Calculated properties

SnZrS4 (I-4m2, tetragonal)
functional: PET-OMat-S (machine-learned potential)
volume: 27 Å3/atom

Cd5SeTe4 (R3m, rhombohedral)
functional: hybrid DFT (HSE06)
computed width of the largest electronic gap close to EF: 1.151 eV
computed occupied-unoccupied gap: 1.151 eV
experiment: Cd5SeTe4 (alloy, F-43m): band gap 1.43 eV (photoluminescence)

rhombohedral bismuth triiodide, sheet, number of layers: 4
functional: r2SCAN+rVV10
valence band maximum below the vacuum level: 6.6 eV
experiment: BiI3 (R-3): ionisation energy 6.3 eV (film, ultraviolet photoelectron spectroscopy)

Ga4AlAs5 (Cm), (010) surface, 4.1 Å film
functional: MACE-MPA-0 (machine-learned potential)
surface energy per unit area: 0.6 J/m²

(10-10)-oriented SnGe surface (P6_3/mmc, hexagonal), 10.1-Å-thick slab
functional: DFT (PBEsol)
remark: doubtful: it includes the strain energy of another functional's geometry
surface energy per unit area: 0.4 J/m²

Bi4SeTe5, neutral V_Bi defect (next to 2 Se and 4 Te) in a sheet, supercell of 20 atoms
functional: DFT (PBEsol)
remark: doubtful: the moment doesn't fit the electron count, so bands are partly filled on this k-mesh
total magnetization of the cell: 0.863 μ_B
max. atomic spin moment ms: 0.112 μ_B

Ga2TeSe (P3m1, trigonal), sheet, layer count 1
functional: r2SCAN+D3(BJ)
remark: doubtful
valence band maximum below the vacuum level: 5.3 eV

(010)-oriented Mo3TiCN surface (Imm2, orthorhombic), 6.4-Å-thick slab
functional: DFT (PBE)
remark: doubtful: it includes the strain energy of another functional's geometry
surface energy per unit area: 2.0 J/m²

Mg5Ge (R32)
functional: DFT-LDA
remark: doubtful
DOS within ~0.4 eV of EF: 0.432 states/eV per atom

Al4GaIn5Sb10 (Pm, monoclinic)
functional: hybrid DFT (HSE06)
remark: doubtful: it includes the strain energy of another functional's geometry
ΔE_mix vs. Cm Ga3Al2Sb5 and Cm In3Al2Sb5: 2.680 meV per atom

GeSi3C3Sn (P3m1), (11-20) surface, 5.1 Å film
functional: PET-OMAD-S (machine-learned potential)
surface energy per unit area: 1.3 J/m²

Zn2CdMgO4 (Amm2, orthorhombic)
functional: DFT (PBEsol)
longitudinal sound velocity vl (polycrystalline): 5.405 km s⁻¹
S-wave velocity of the polycrystalline material: 2.300 km s⁻¹
Debye temperature from elastic constants: 325.4 K

(10-10)-oriented lonsdaleite-type tin surface, slab thickness 4.0 Å, H-passivated
functional: DFT (PBEsol)
E_surf with the bulk solid and H2 molecules as reference states: 0.381 J/m²

ferroelectric lithium tantalate
functional: DFT (PBEsol)
calculated density: 7.442 g/cm^3
average nearest-neighbour interatomic distance: 1.945 angstrom
unit-cell edge length a: 5.144 angstrom
average distance d_avg from Ta to the 6 nearest atoms: 1.990 angstrom
experiment: density 7.45 g/cm³ (3m, single crystal), a = 5.153, c = 13.755 Å (rhombohedral)

Ru2Br3I3 (Amm2, orthorhombic)
functional: PBE+D3(BJ)
unit-cell edge length a: 5.972 angstrom
unit-cell parameter b: 11.49 angstrom
c: 6.673 angstrom

Zn2SSe (P3m1, trigonal), neutral V_Zn defect (site 4 of 6), 48-site supercell, all Δμ = 0 relative to the elemental phases
functional: DFT (PBE)
remark: doubtful: it includes the strain energy of another functional's geometry
formation energy E_f: 3.3 eV